Formula & Symmetry & System & experiment & Theory & Remark & Result \\
\hline
ThB12(001) slab & Fm-3m & film thickness 7.6 Å & - & r2SCAN meta-GGA & - & ⟨dNN⟩ 1.763 Å; z_max − z_min of the slab's atomic positions 5.899 Å; shortest interatomic distance d_min 1.664 Å \\
Mg2Cl3Br & P-6m2 & - & - & PET-OMAD-S (machine-learned potential) & - & bulk modulus K 36 GPa \\
tausonite (SrTiO3) & - & - & volume = 11.85 Å³/atom (diffraction) & r2SCAN meta-GGA & - & V/N 12.0 Å3/atom \\
Cu2GeSe3 & Cc & (010) surface, 11.9 Å film & - & PBEsol+D3(BJ) & - & electron affinity χ 4.62 eV \\
Ga5AlP2As4 & Pm & neutral antisite P on the As sublattice (P_As) (site 3 of 4), 24-atom supercell, referenced to the pure elements & - & DFT (PBE) & doubtful: it includes the strain energy of another functional's geometry & formation energy E_f -0.31 eV \\
Hf & Fm-3m & neutral Hf interstitial (Hf_i), 27-atom supercell, referenced to the pure elements & - & DFT (PBEsol) & doubtful & formation energy E_f 4.37 eV \\
β-Ge3N4 & P63/m & Al substituting for Ge, 1 in 12 & - & DFT (PBEsol) & - & a 8.081 Å; c-axis length 3.076 Å; doped-site bond distance d_avg, averaged over the 4 nearest neighbours 1.851 Å; volumetric strain based on volume per atom 0.370 % \\
double perovskite MgLa2TiO6(010) slab & - & film thickness 11.3 Å & - & DFT-LDA & - & VBM depth below vacuum 6.03 eV \\
gamma-P3N5 & Imm2 & - & volume = 9.25 Å³/atom (diffraction) & SevenNet-0 (machine-learned potential) & - & V/N 9.5 Å3/atom \\
InLiO & P4/mmm & neutral antisite In on the Li sublattice (In_Li), 24 atoms per supercell & - & PW91 & - & average DOS within approximately ±0.4 eV of the Fermi level 0.152 states/eV per atom \\
RuIr(110) slab & P4/mmm & film thickness 5.7 Å & - & DFT (PBEsol) & - & E_vac − EF 5.24 eV \\
MgCdZnTe3 & P3m1 & neutral Cd-on-Te antisite (next to 3 Mg and 1 Zn), 24-atom cell, from the pure elements & - & DFT-LDA & doubtful: it includes the strain energy of another functional's geometry & formation energy E_f 3.80 eV \\
Zr2As3PS12 & Pm & - & - & DFT (PBE) & - & bulk modulus K 15 GPa \\
Sc3RuC4(100) slab & Immm & film thickness 6.6 Å & - & PET-OMat-S (machine-learned potential) & - & E_surf 1.49 J m⁻² \\
3C-SiC & F-43m & - & volume = 10.35 Å³/atom (diffraction) & DFT (PBE) & - & V/N 10.5 Å3/atom \\
CuCr2S4 & I41/amd & Co substituting for Cr, 1 in 8 & - & DFT (PBEsol) & - & average DOS within approximately ±0.4 eV of the Fermi level 0.412 states/eV per atom; spin polarisation near the Fermi level 70.56 %; net spin magnetization integrated over the cell 17.17 Bohr magnetons; maximum spin magnetic moment on a single atom 2.414 Bohr magnetons \\
Na3PSe4(001) slab & P-42_1c & film thickness 11.2 Å & - & DFT (PBE) & - & E_surf 0.23 J m⁻² \\
MgAl2Se4 & Fd-3m & - & - & DFT (PBEsol) & - & highest zone-center phonon frequency of the computed cell 367.3 cm^-1; ν_VRH 0.325; longitudinal wave speed cL in a polycrystal 4.981 km s⁻¹; polycrystalline shear wave velocity 2.535 km s⁻¹; elastic Debye temperature θD 301.6 K \\
bcc W(110) slab & - & film thickness 20.1 Å & bulk W (Im-3m): band gap = 0 eV (a metal, no gap) & WC & - & calculated bandgap 0.00 eV \\
Ni2Al5(100) slab & C2/m & film thickness 8.9 Å & - & r2SCAN meta-GGA & - & E_vac − EF 4.06 eV \\
MgCdS2(11-20) slab & R3m & film thickness 6.1 Å & - & r2SCAN meta-GGA & - & calculated bandgap 2.85 eV \\
WMoSi4(110) slab & P4/mmm & film thickness 9.0 Å & - & DFT (PBE) & - & average DOS within approximately ±0.2 eV of the Fermi level 0.436 states/eV per atom \\
Nb2WCN2 & P3m1 & - & - & DFT (PBE) & - & average DOS within approximately ±0.2 eV of the Fermi level 0.187 states/eV per atom \\
hexagonal GaP(11-20) slab & - & film thickness 5.7 Å & GaP (wurtzite, P63mc): band gap = 2.13 eV (nanostructure, 4 K) & DFT (PBEsol) & - & calculated bandgap 1.03 eV \\